First-principles data

HSE06 hybrid DFT predicts that La4SnPbO10 in P2/m (under uniaxial strain of +3% in the [010] direction) has a calculated energy gap of 2.61 eV.

r²SCAN+D3(BJ) predicts that InSbF6 in C2/m has a calculated energy gap of 3.36 eV.

HSE06 hybrid DFT gives 2H-tungsten ditelluride in P6_3/mmc (under uniaxial strain of -1.5% in the [11-20] direction) a calculated energy gap of 1.22 eV. Measurements on WTe2 (1T' monolayer, Pmn21) find a band gap of 0.06 eV (monolayer, film, doped, ARPES).

GW (G₀W₀@HSE06) gives LiIn5S4Se4 in P-42m (+2% uniaxial strain along [110], other dimensions held) a calculated energy gap of 2.43 eV.